1. CsHF in #12, -1.5% [100] uniaxial strain: HSE06+BSE binding energy of the lowest direct exciton 1.230 eV, energy of the lowest bright exciton 6.080 eV, refractive index at 589 nm with excitons 1.569
2. ZrS in #129: TM volume 17.7 Å³/atom; vs measured: volume = 19.88 Å³/atom (diffraction)
3. TiReSeTe₃ in #156: r2SCAN+rVV10+SOC (remark: doubtful) largest spin moment on one atom 0.384 μB
4. BaInAlTe₄ in #125: PET-MAD-S 1.6 (machine-learned potential) shear modulus (Hill average) 12.20 GPa, Young's modulus (Hill average) 30.90 GPa, elastic constant C11 34.88 GPa, elastic constant C12 14.82 GPa, elastic constant C13 12.42 GPa, elastic constant C33 50.93 GPa
5. Na₂SnF₆ in #162: HSE06 hybrid DFT energy of formation -2.80 eV/atom
6. NaLiSrBr4 in Cm: PET-OMAD-S (machine-learned potential) (remark: without LO-TO splitting) top optical phonon 289 cm-1
7. GaAl2B2N5 in Imm2: PET-OMAD-S (machine-learned potential) bulk modulus 246 GPa
8. KAgTe in #194: DFT (PBEsol) lowest optical phonon at the zone centre (negative if imaginary) 36.55 cm⁻¹
9. CdZn₃O₄ in #25: r2SCAN meta-GGA density 6.057 g/cm³, mean distance to the nearest neighbour 1.997 Å, lattice constant a 3.289 Å, lattice constant b 6.662 Å, lattice constant c 4.661 Å, mean distance from the O site to its 4 nearest neighbours 2.029 Å
10. AuPd4In in P3m1, on the lattice of AuAg4In: DFT-LDA (remark: doubtful) density of states within about 0.2 eV of the Fermi level 1.137 states/eV per atom
11. Ba₂SrMg in #123: PET-MAD-S 1.6 (machine-learned potential) lowest optical phonon at the zone centre (negative if imaginary) 48.26 cm⁻¹
12. Mg₂VN₃ in #15: optB86b-vdW mean electron mass 1.03 m_e
13. ZrCo₄Sn in #216: LDA (VWN) net moment 0.51 μB/atom
14. Rb₂CsIrO₆ in #225: HSE06 hybrid DFT calculated band gap 1.47 eV
15. CsK₂Cu₃As₂ in #166, 8 GPa: r2SCAN meta-GGA lattice constant a 5.467 Å, lattice constant c 19.95 Å, density 5.320 g/cm³, mean distance to the nearest neighbour 2.665 Å, shortest distance from Cu to its first shell of neighbours 2.299 Å, longest distance from Cu to its first shell of neighbours 2.299 Å
16. GaBNP in P3m1, -3% biaxial strain in the (10-10) plane: GLLB-SC calculated smallest direct gap 0.811 eV